formula & space group & system & theory & remark & calculated lowest direct bandgap [eV] & experimental value \\
\hline
o-HfO2 & Pca21, orthorhombic & (100) slab, 5.3 Å thick layer & PW91 & - & 4.090 & bulk HfO2 (monoclinic, P21/c): smallest direct gap 5.61 eV (powder, 300 K, diffuse reflectance) \\
Ge2Si3 & C2/m & (001) surface, 16.0 Å film, hydrogen-capped & HSE06@PBE & - & 1.504 & - \\
β-NaS & P63/mmc, hexagonal & - & HSE06 & - & 2.433 & - \\
monoclinic Pb5S4Se & C2/m, monoclinic & (100) slab, 12.3 Å thick layer & PW91 & - & 1.028 & - \\
orthorhombic indium gallium aluminum antimonide (InGaAlSb3) & Imm2, orthorhombic & (100) slab, 11.1 Å thick layer & PBE+D3 & - & 0.600 & - \\
lead selenide (PbSe) & - & (110) slab, ~15 Å thick, outermost Pb replaced by Sn & LAK & - & 0.485 & - \\
orthorhombic zirconium titanium selenide (Zr3TiSe8) & Pmm2, orthorhombic & 2D sheet, number of layers: 1 & LDA & - & 0.545 & - \\
wurtzite InAs & - & - & HSE06 & - & 0.483 & InAs (wurtzite, P63mc): band gap 0.44 eV (nanostructure, 300 K, polarized photocurrent spectroscopy) \\
rhombohedral RbAsF6 & R-3, rhombohedral & (11-20) slab, 3.8 Å thick layer & HSE06@PBE & - & 8.337 & - \\
monoclinic Sb4SeTe5 & P2/m, monoclinic & 2D sheet, number of layers: 1 & HSEsol & - & 1.206 & - \\
monoclinic SnGeSe4 & C2/m, monoclinic & 2D sheet, number of layers: 2 & PBEsol+D3(BJ) & doubtful: the gap is so narrow that the bands may be crossed or inverted & 0.148 & - \\
monoclinic aluminum tantalum oxide (AlTaO4) & P2/c, monoclinic & (001) slab, 4.9 Å thick layer & LDA & - & 2.645 & - \\